## zinc-blende SiGe in F4̄3m
MACE-MPA-0 (machine-learned potential) results
modulus of rigidity (Hill average): 42.90 GPa
polycrystalline Young's modulus (Hill): 108.1 GPa
ΔE (vs. P3m1 phase): 10.22 meV/atom

## AlBN₂ in P3m1, under 8 GPa
PET-OMat-S (machine-learned potential) results
average volume per atom: 8.1 Å^3/atom

## TiBi₂MgS₆ in R3
PET-OMat-S (machine-learned potential) results
K0: 53 GPa

## LiC in Immm, -2.4% biaxial strain in the (001) plane
HSE06@PBE results
calculated direct band gap: 4.325 eV

## TiZrCa₂O₄S₂ in I4mm, cell parameters taken from Pb₂ZrTiO₄S₂
DFT-LDA results
average nearest-neighbor distance: 2.132 angstrom
average Ca-site bond length (4 nearest neighbors): 2.381 angstrom

## NiCoW₄ in R3̄m, under 9 GPa
GGA-PBE results
total magnetic moment per atom: 0.15 μB/atom

## face-centered tetragonal indium
PBE+D4 results
calculated Eg: 0.00 eV
experimental value: band gap = 0 eV (a metal, no gap)

## TiHfSr₂O₆ in I4/m, uniaxial strain ∥ [110]: +2%
GGA-PBE results
average volume per atom: 13.2 Å^3/atom

## stishovite (silicon dioxide) in P4₂/mnm, uniaxial strain ∥ [110]: -3.6%
DFT-LDA results
average volume per atom: 7.4 Å^3/atom
experimental value: unstrained SiO2 (P42/mnm): volume = 7.79 Å³/atom (diffraction)

## GaAlIn₂N₄ in P3m1
PBE0@PBE results
calculated Eg: 2.36 eV

## Ti₂SnPb₃O₉ in Cmmm
r²SCAN results
enthalpy of formation: -2.20 eV/atom

## ZnMgSSe in P3m1, (0001) in-plane biaxial strain of -2%
GGA-PBE results
calculated direct band gap: 1.637 eV

## OsHfSi in P6̄2m, under uniaxial strain of +2.4% in the [112̄0] direction, other dimensions fixed
r²SCAN results
average nearest-neighbor distance: 2.580 angstrom
shortest Si–X distance (X in the first shell): 2.476 angstrom
maximum first-shell bond length around silicon: 2.783 angstrom

## Ti₂Si₃C₅ in P3m1, uniaxial strain ∥ [11̄00]: +2.4%
GGA-PBE results
average volume per atom: 11.7 Å^3/atom

## MgCdPb2O4 in Pm, +3.6% shear strain between [001] and [010]
GGA-PBE results
remark: without LO-TO splitting
ω_max(Γ): 559 1/cm

## WMoSe2Te2 in Cm
rev-vdW-DF2 results
lattice constant a: 28.07 angstrom
lattice parameter b: 3.417 angstrom
c: 5.900 angstrom
theoretical density: 8.316 g/cm3
average nearest-neighbor distance: 2.605 angstrom
∠(a, c) of the conventional cell: 102.1 degrees

## Ca₂SSe in R3̄m
GGA-PBEsol results
calculated Eg: 1.87 eV

## MgCdSTe in R3m, (101̄0) in-plane biaxial strain of +1%
GGA-PBE results
strain perpendicular to the (101̄0) plane: -0.916 %

## Mo₄S₅Se₃ in P3m1, +2% biaxial strain parallel to (0001), zero out-of-plane strain
PET-MAD-S 1.6+D3(BJ) (machine-learned potential) results
total energy per atom referenced to zero strain: 10.74 meV/atom
average in-plane normal stress (+ tensile, − compressive): 4.302 GPa

## ReSSe, sheet
GGA-PBE results
lowest ω_opt(Γ) (< 0 if imaginary): 132.0 1/cm

## CoMnB₂ in P2₁/m
GGA-PBEsol results
average volume per atom: 7.8 Å^3/atom

## barium iron tantalate in P4/mmm, alternating spin-up and spin-down (001) planes
GGA-PBE results
lattice constant a: 4.035 angstrom
c: 8.541 angstrom
theoretical density: 7.254 g/cm3
average nearest-neighbor distance: 2.164 angstrom

## NiFeMn₂ in P4/mmm
GGA-PBE results
enthalpy of formation: 0.04 eV/atom

## AuPO₂ in R3̄m
GGA-PBEsol results
theoretical density: 8.400 g/cm3
average nearest-neighbor distance: 2.069 angstrom
lattice constant a: 3.074 angstrom
c: 18.83 angstrom
average P-site bond length (6 nearest neighbors): 2.073 angstrom